Computed values

Calculations on Au3Pd7 (space group C2/m) with r2SCAN meta-GGA yield a length of lattice vector a of 14.39 angstrom, a b of 3.963 angstrom, a cell parameter along the c axis of 5.620 angstrom, a density of 14.10 g/cc, an average distance from each atom to its closest neighbor of 2.795 angstrom and an interaxial angle β in the conventional cell of 101.1 °.
Calculations on a (101) slab of Pt2Hf (approximately 13 Å in thickness, {301}-oriented in the parent tetragonal frame, copper in place of the outermost platinum) with HISS+SOC yield a calculated band gap of 0.00 eV.
With HSE06 hybrid DFT, we obtain for a Sn2Ga3PtCa3(10-10) slab (space group P-62m) (d_slab = 12.5 Å) a N(E) within ~0.2 eV of E_F of 0.380 states/eV per atom.
Calculations on Pd3LiSr3 (space group Cmcm) with r2SCAN+SOC yield a N(E) within ~0.4 eV of E_F of 0.404 states/eV per atom.
Calculations on ordered In0.2Ga0.8Sb (space group Imm2) with MACE-MPA-0+D3(BJ) (machine-learned potential) yield a bulk modulus K of 52 GPa.
With HSE06 hybrid DFT, we obtain for ScInSe2 (space group R-3m) a V/N of 25.6 Å3/atom.
Calculations on an atomically thin sheet of TaZr2Se6 (space group R-3) (number of layers: 1) with r2SCAN+rVV10+SOC yield a calculated band gap of 0.00 eV.
Calculations on P incorporated on the S sublattice (site 1 of 2) in CaBa2B2S6 (space group C2/m) (1-in-18 replacement) with optB88-vdW yield a total magnetic moment per cell of 1 Bohr magnetons and a highest spin magnetic moment among all atomic sites of 0.315 Bohr magnetons.
With r2SCAN meta-GGA, we obtain for a neutral Sn vacancy in Ba5Ga2Al3Sn (space group P-6m2) (44-atom cell) an average outward breathing displacement of the defect's nearest neighbours of -0.061 angstrom and a maximum host-atom displacement of 0.211 angstrom.
With evGW0@r2SCAN, we obtain for In5AgSe8 (space group P-42m) a calculated band gap of 1.21 eV. In the lab, it shows a band gap of 1.1 eV (polycrystal, UV-vis absorption edge).
With r2SCAN+SOC, we obtain for the (110) surface of Mg4La5Al (space group P4/mmm) (5.5 Å film) a vacuum work function of 2.95 eV.
With DFT-LDA, we obtain for SnNi2S4 (space group Fd-3m) an enthalpy of formation of -0.45 eV atom⁻¹.